We ran r2SCAN on BiMg2AlMo6O24 (Pc) and found that its average volume per atom is 16.3 Å³ per atom.
We ran r2SCAN on ordered Na0.5Li2.5MgV4B9F (P3m1) and found that its average volume per atom is 10.0 Å³ per atom.
We ran HSE06 on CaCu2SiS4 (I-42m) and found that its average volume per atom is 20.0 Å³ per atom.
When Sc8B8N3Cl (P3m1) is calculated with r2SCAN, the average volume per atom is 11.2 Å³ per atom.
When Hf3CuO (Cmcm) is calculated with r2SCAN, the average volume per atom is 15.8 Å³ per atom.
When Ta6V13WS38 (P-3) is calculated with r2SCAN, the average volume per atom is 19.3 Å³ per atom.
When FeRuSi2 (P21) is calculated with r2SCAN, the average volume per atom is 12.3 Å³ per atom.
In the lab, LiPb (Pm-3m) shows a volume of 21.84 Å³/atom (diffraction). We ran r2SCAN on CsCl-type LiPb and found that its average volume per atom is 22.2 Å³ per atom.
We ran r2SCAN on TaW3TcO15 (P21) and found that its average volume per atom is 14.4 Å³ per atom.
When Hf2TeI2 (R3m) is calculated with rev-vdW-DF2, the average volume per atom is 27.3 Å³ per atom.
When Lu2PtGa (Fm-3m) is calculated with r2SCAN, the average volume per atom is 20.4 Å³ per atom.
In experiments on SiC (R3m), the volume is 10.33 Å³/atom (diffraction). We ran r2SCAN on 27H-SiC (P3m1) and found that its average volume per atom is 10.4 Å³ per atom.
We ran r2SCAN+rVV10 on Y3O3(O2)2 (Cm) and found that its average volume per atom is 13.1 Å³ per atom.
When Cd15SnTe16 (I-43m) is calculated with r2SCAN+rVV10, the average volume per atom is 35.2 Å³ per atom.